r2SCAN meta-GGA run on C54 titanium disilicide finished: V/N = 14.0 Å³ per atom; vs experiment: volume 14.14 Å³/atom (diffraction)
SevenNet-l3i5 (machine-learned potential) run on Sr2LaTaO6 (R-3) finished: V/N = 15.6 Å³ per atom
DFT (PBE) run on Mg2Zn4S5Se (P3m1) finished: V/N = 21.7 Å³ per atom
LDA+SOC run on rock-salt germanium telluride finished: V/N = 25.4 Å³ per atom; vs experiment: volume 26.81 Å³/atom (diffraction)
r2SCAN meta-GGA run on AgCu5Al6 (Pmmm) finished: V/N = 13.7 Å³ per atom
DFT (PBEsol) run on GaAlPAs (P3m1), under biaxial strain of -0.5% in the (0001) plane finished: V/N = 21.3 Å³ per atom
rev-vdW-DF2 run on Zr3Si3C4Ge2 (P3m1) finished: V/N = 15.9 Å³ per atom
DFT (PBEsol) run on CsKAgScCl6 (P4/nmm) finished: V/N = 26.9 Å³ per atom